First-principles data

Compound  Space group  Case  Functional  Remark  Result  experiment
CaCoF5  C2/m  -1% biaxial strain in the (001) plane  PBEsol  -  magnetization M 0.00 μ_B/atom  -
Ir21B6Sn2  #225  -  PBEsol  -  formation energy -0.08 eV per atom  -
carbonyl sulfide  #160  -  MACE-MPA-0+D3(BJ) (machine-learned potential)  -  formation energy -0.66 eV per atom  -
Zr3S3Se2Te  P3m1  +1.6% biaxial strain in the (0001) plane, other dimensions held  r2SCAN+D3(BJ)  -  mean distance to the closest neighbouring atom 2.654 Å; shortest bond length from Se to its first coordination sphere 2.666 Å; maximum first-shell bond length around selenium 2.713 Å  -
La2BiTe  #67  -  LDA  -  density of electronic states g(E) within roughly 0.4 eV on either side of the Fermi level 0.427 states/eV per atom  -
HfCo4Ga3  #139  -  PET-OMat-S (machine-learned potential)  -  elastic constant C44 94.27 GPa; Voigt-Reuss-Hill Poisson ratio ν_VRH 0.369; isotropic aggregate VP 4.746 km s⁻¹; vt (polycrystal) 2.162 km s⁻¹; Debye temperature from elastic constants 309.9 K  -
Ge4Si3C  R3m  -  r²SCAN  -  density of electronic states g(E) within roughly 0.2 eV on either side of the Fermi level 0.053 states/eV per atom  -
LuVO3  #62  pressurized to 10 GPa  PBEsol  -  density of electronic states g(E) within roughly 0.4 eV on either side of the Fermi level 0.461 states/eV per atom; spin polarisation of the electronic states near the Fermi level 95.90 %; largest local spin magnetic moment μ_spin 1.761 μ_B  LuVO3 (Pnma) at ambient pressure: ordered moment 1.2 μB (single crystal, for V, single-crystal neutron diffraction and spherical neutron polarimetry)
UPd2Si2  #139  -  HISS  -  density of electronic states g(E) within roughly 0.4 eV on either side of the Fermi level 0.511 states/eV per atom; largest local spin magnetic moment μ_spin 2.556 μ_B  ordered moment 2 μB (ThCr2Si2 type, for U)
TiIr2  #141  -  SevenNet-l3i5 (machine-learned potential)  -  min. optical phonon freq. at Γ (imag. as negative) 51.68 cm⁻¹  -
Pb3Zn3Se5Te  #156  -  LDA  -  volume 29.2 Å³/atom  -
MgFe2B2  #139  -  MACE-MPA-0 (machine-learned potential)  not the ground state  volume 10.0 Å³/atom  -